crystal, symmetry, system, theory, remark, result, measured
Si3GeO8, "C2, No. 5", -, revPBE, doubtful: it includes the strain energy of another functional's geometry, energy of mixing from SiO2 and GeO2 in the P41212 structure 7.618 meV/atom, -
yttrium orthoniobate (YNbO4), "P2_1, No. 4", -, DFT (PBEsol), -, lowest optical phonon at the zone centre (negative if imaginary) 112.7 cm⁻¹, -
Zn4Li4As3P, "P-43m, No. 215", -, PBE+D3(BJ), -, hole mass (harmonic mean over directions) 0.157 m_e, -
ruthenium silicide Ru5Si3, "Pbam, No. 55", "(100) facet, 10.4 Å slab", DFT-LDA, -, mean distance to the nearest neighbour 2.377 Å; distance between the film's outermost nuclei 9.441 Å; shortest distance between two atoms 2.325 Å, -
AlMoB MAB phase, -, "neutral V_Al defect, 30 atoms per supercell", DFT (PBEsol), -, density of states within about 0.4 eV of the Fermi level 0.243 states/eV per atom, -
CoWP, Pnma, "(001) surface, 6.7 Å film", DFT-LDA, -, work function 4.55 eV, -
alpha-mercury(II) iodide, "P4_2/nmc, No. 137", "nanosheet, 1-layer-thick film", HSE06@PBE, -, theoretical band gap 2.86 eV, bulk HgI2 (P42/nmc): band gap = 2.13 eV
Zn2STe, "P3m1, No. 156", -, DFT (PBE), -, volume 24.7 Å³ per atom, -
AgP2BiSe6, "P2_1, No. 4", -, DFT (PBE), -, mean distance from Ag to its 6 nearest neighbours 3.069 Å, -
lead(II) chromate (PbCrO4), "Cmmm, No. 65", -, PET-OMat-S (machine-learned potential), -, volume 12.2 Å³ per atom, PbCrO4 (P21/c): volume = 14.67 Å³/atom (diffraction)
hafnium vanadium selenide Hf2VSe6, "C2/m, No. 12", -, PBE+D3(BJ), -, net moment 0.13 μB per atom, -
Sn3Se2Te, "P-3m1, No. 164", "As_Te defect, 1/4 substitution", DFT (PBE), -, substitution energy 0.63 eV, -